PBEsol predicts that the (10-10) face of HfC (P63mc) (slab thickness = 9.8 Å) has an E_surf of 2.2 J m-2. When HfC (phase not stated) is measured, the mean surface energy is 1.825 J/m² (1773 K, multiphase equilibrium).

PBE predicts that a 2D slab of SbAs3P3I3 has a heat of formation of 0.0 eV/atom.

PET-OMat-S (machine-learned potential) gives Al5PSb4 (Imm2) a K_0 of 53 GPa.

PBE gives the (100) face of t-HfO2 (slab thickness = 8.8 Å) a conduction band minimum below the vacuum level of 1.7 eV. Experimentally, HfO2 (phase not stated) has an electron affinity of 2.7 eV.

PBEsol gives Mg substituting for La in Ba2LaSbO6 (R-3) (1 in 4) an a-axis lattice constant of 6.036 angstrom, a c-axis length of 14.64 angstrom, an average bond length at the dopant site (6 nearest neighbors) of 2.200 angstrom and a relative change in volume per atom of -3.137 %.

PBEsol gives a selenium substitutional on sulfur (next to 1 Ta and 2 W) in a sheet of TaWMoS6 (substitution level 1/30) an electron work function of 5.8 eV.

PBEsol+D3(BJ) predicts that a neutral magnesium monovacancy in Li2MgPb (Fm-3m) (32 atoms per supercell, pure elements as reference) (remark: doubtful: it includes the strain energy of another functional's geometry) has a defect formation energy of 0.5 eV.

PBE gives a tungsten substitutional on titanium in TiCoGa5 (P4/mmm) (substitution level 1/4) an energy of substitution of 2.8 eV.

MACE-MPA-0 (machine-learned potential) predicts that a neutral interstitial lithium atom in InGaZnO4 (R3m) (28 atoms per supercell, pure elements as reference) has a defect formation energy of -0.4 eV.

rev-vdW-DF2 predicts that the (11-20) face of MoSi3C4 (P3m1) (slab thickness = 4.6 Å) (remark: doubtful: it includes the strain energy of another functional's geometry) has an E_surf of 2.6 J m-2.

GFN1-xTB (tight binding) gives zinc-blende InAs a K_0 of 52 GPa. In the lab, it shows a bulk modulus of 60 GPa (zincblende).

HSE06@PBE gives Zn3CdS3Se (Cm) a theoretical band gap of 2.7 eV.

PBEsol predicts that ScTlSe2 (R-3m) has an a-axis lattice constant of 3.901 angstrom, a c-axis length of 22.76 angstrom, a ρ_calc of 6.763 g cm⁻³, a mean nearest-neighbour distance of 2.834 angstrom and a shortest interatomic distance of 2.708 angstrom. Measurements on it find a = 3.937, c = 23.194 Å (powder).

SevenNet-0 (machine-learned potential) gives the (001) face of FeB-type TiSi (slab thickness = 9.9 Å) an E_surf of 2.0 J m-2.

PBE gives LiNiAl2 (Fm-3m) a volume per atom of 13 Å^3/atom.

PBEsol+D3(BJ) predicts that Na4H3F (P4/mmm) has a theoretical smallest direct gap of 4.542 eV.